Computed values

DFT-r2SCAN gives LiLaSe₂ (No. 166) a formation energy of -1.97 eV per atom.
LDA+SOC predicts that chalcopyrite MgSiP₂ has a theoretical band gap of 1.21 eV. In the lab, it shows a band gap of 2.2 eV.
DFT-PBEsol gives Mg₂CuAs₂O₈ (No. 2) a largest spin moment on one atom of 0.604 μB.
Stillinger-Weber (force field) predicts that Cd₃ZnS₂Te₂ (No. 160) (biaxially strained by -0.5% in the (0001) plane) has an energy relative to the unstrained cell of 0.449 meV/atom and a mean in-plane stress, positive in tension of -0.517 GPa.
r2SCAN+D3(BJ) predicts that AuCoCl₃ (No. 36) (at the lattice parameters of AgCoCl₃) has a mean electron effective mass of 2.35 electron masses.
DFT-PBEsol predicts that SnMn3STe3 (P3m1) has a largest spin moment on one atom of 4.313 μB.
PET-OMat-S+D3(BJ) (machine-learned potential) predicts that ZrTi₂Pt₂NiGe₃ (No. 44) has a volume of 17.1 Å³ per atom.
rev-vdW-DF2 gives Hf₃ZrS₈ (No. 166) (+2.4% [11̄00] uniaxial strain) a volume of 23.0 Å³ per atom.
DFT-PBEsol gives Nb₂WHfO₈ (No. 65) a volume of 11.7 Å³ per atom.
PET-OMat-S (machine-learned potential) predicts that PtMoO₄ (No. 13) has a lowest optical phonon at the zone centre (negative if imaginary) of 155.4 cm⁻¹.
BEEF-vdW gives MgZnSe2 (P4/mmm) (remark: without LO-TO splitting) a highest zone-center phonon frequency of 206 cm⁻¹.
HSEsol gives D022 VAl₃ a volume of 14.1 Å³ per atom.
DFT-r2SCAN predicts that Cs₄PtO₄ (No. 12) (biaxially strained by -1.5% in the (001) plane) has a density of states within about 0.2 eV of the Fermi level of 1.169 states/eV per atom, an energy relative to the unstrained cell of 2.560 meV/atom and a mean in-plane stress, positive in tension of -1.113 GPa.
SevenNet-l3i5 (machine-learned potential) gives LiAgHgSiTe₄ (No. 7) a bulk modulus of 28 GPa.
r2SCAN+rVV10 predicts that Pt2NiAl3 (R3m) has a density of states within about 0.2 eV of the Fermi level of 0.450 states/eV per atom.
SevenNet-0 (machine-learned potential) gives Sr2ScRuO6 (P-1) a formation energy of -2.51 eV per atom.